YGaN2 in P3m1 / DFT-HSE06 / calculated smallest direct gap 2.338 eV
MgZnO2 in Cm / PBE0@PBE / calculated smallest direct gap 4.438 eV; vs lab value: MgZnO2 (alloy, P63mc): band gap 4.5 eV (film)
PdF2-type MgF2 / HSE06@PBE / calculated smallest direct gap 9.672 eV; vs lab value: MgF2 (P42/mnm): band gap 12.4 eV (reflectance)
wurtzite GaSb in P6_3mc / PBE0 / calculated smallest direct gap 0.993 eV; vs lab value: GaSb (P63mc): band gap 0.84 eV (nanostructure, monochromated valence EELS onset)